DFT results

* BaMoS4 (#88): AM05 mh* (harmonic average over directions) 1.170 mₑ
* Ca2ScNbO6 (#87): GGA-PBE volume per atom 13 Å³ per atom
* Si2GeO6 (#21), under biaxial strain of -2% in the (010) plane: mBJ calculated Eg (direct) 7.494 eV
* Zr2Si (#166): GGA-PBE frequency of the lowest Γ-point optical mode (negative values denote imaginary frequencies) 174.8 cm⁻¹
* elpasolite Rb2KScF6 (Fm-3m): mBJ (remark: doubtful) mh* (harmonic average over directions) 9.181 mₑ
* α-GaN: WC calculated Eg (direct) 1.794 eV; vs lab value: band gap = 3.36 eV (bulk)
* ordered W0.5Mo0.5Te2 (#6): rev-vdW-DF2 electronic density of states near the Fermi level (within about 0.4 eV) 0.308 states/eV per atom
* HfWMo2N4 (P2/m), at 2 GPa: revPBE electronic density of states near the Fermi level (within about 0.2 eV) 0.455 states/eV per atom
* BaSrFeH6 (#216): GGA-PBEsol frequency of the lowest Γ-point optical mode (negative values denote imaginary frequencies) 117.2 cm⁻¹
* CdZn2Se3 (#186): Stillinger-Weber (force field) volume per atom 24 Å³ per atom
* ScLaO3 (#161): vdW-DF-C09 (remark: doubtful) volume per atom 13 Å³ per atom; vs lab value: ScLaO3 (Pnma): volume = 13.31 Å³/atom (diffraction)
* Al2B3N2P3 (#8), +3% uniaxial deformation along [010], cell otherwise fixed: LDA (remark: doubtful) E_strained − E_unstrained 10.15 meV/atom
* InGaAl2As2Sb2 (#6), under biaxial strain of -1.2% in the (001) plane: SevenNet-l3i5 (machine-learned potential) E_strained − E_unstrained 2.247 meV/atom, average in-plane stress (tensile positive) -1.068 GPa
* GeZr3O8 (#21), constrained to the HfZr3O8 lattice: GGA-PBE (remark: without LO-TO splitting) highest-frequency Γ mode without LO–TO splitting 718 cm⁻¹
* MnVP2Br2 (#6): GGA-PBEsol electronic density of states near the Fermi level (within about 0.2 eV) 0.737 states/eV per atom, spin polarisation of the electronic states near the Fermi level -48.11 %, maximum atom-resolved spin moment 1.643 Bohr magnetons
* Li3As (#194): GGA-PBE calculated Eg 0.6 eV
* InB5N3P3 (#38): r2SCAN+D3(BJ) formation enthalpy 0.0 eV atom⁻¹
* ordered PdSe0.75S1.25 (#146), under biaxial strain of +3% in the (10-10) plane: r²SCAN E_strained − E_unstrained 8.326 meV/atom, average in-plane stress (tensile positive) 2.699 GPa
* PbSiS3 (#161), +1% [0001] uniaxial strain: SCAN calculated Eg 1.6 eV
* ordered Sc0.5In0.5N (#123), -1% [110] uniaxial strain: GGA-PBEsol volume per atom 12 Å³ per atom
* orthorhombic PdSi: PET-OMat-S (machine-learned potential) volume per atom 15 Å³ per atom; vs lab value: volume = 14.51 Å³/atom (diffraction)
* TiSiC2 (P3m1), +0.75% biaxial strain in the (0001) plane: PBE+D2 mh* (harmonic average over directions) 0.391 mₑ, E_strained − E_unstrained 1.313 meV/atom, average in-plane stress (tensile positive) 2.604 GPa
* Tl2LiInCl6 (#164), pressure: 4 GPa: PBE0 calculated Eg 5.1 eV
* B1 ZrN: GGA-PBE elastic constant C44 116.2 GPa, Voigt-Reuss-Hill Poisson ratio ν_VRH 0.254, isotropic aggregate VP 7.878 km s⁻¹, transverse acoustic velocity vT in polycrystalline form 4.523 km s⁻¹, Debye temperature from elastic constants 650.9 K; vs lab value: C44 = 138 GPa (295 K, neutron scattering), Poisson's ratio = 0.25, Debye temperature = 515 K (B1, calorimetric, computed per mole of metal atoms, not per mole of all atoms, low-temperature specific heat)
* Ta2Nb3P5 (P-6m2): PET-OMat-S (machine-learned potential) volume per atom 16 Å³ per atom
* rhombohedral Sb, pressure: 2 GPa: MACE-MPA-0 (machine-learned potential) (remark: without LO-TO splitting) highest-frequency Γ mode without LO–TO splitting 155 cm⁻¹; vs lab value: Sb (R-3m) at ambient pressure: highest zone-centre phonon = 155.8 cm⁻¹ (single crystal, 7 K, femtosecond pump-probe reflectivity)
* CdSnO2 (#129), pressure: 1.5 GPa: optB88-vdW calculated Eg (direct) 1.398 eV
* WMoSe2Te2 (#187): LDA (remark: doubtful: it includes the strain energy of another functional's geometry) formation enthalpy -0.4 eV atom⁻¹
* SiO2 (#180), under biaxial strain of +3% in the (10-10) plane: GLLB-SC calculated Eg 9.3 eV; vs lab value: unstrained SiO2 (amorphous, fused silica): band gap = 8.9 eV
* calcite-type ZnCO3, under biaxial strain of +0.5% in the (0001) plane: HSE06@PBE calculated Eg 5.8 eV
* Ti2MoCu3 (#156): GGA-PBE calculated Eg 0.0 eV
* AgCuCl2 (#156), under biaxial strain of +2.4% in the (0001) plane: GGA-PBE frequency of the lowest Γ-point optical mode (negative values denote imaginary frequencies) 14.03 cm⁻¹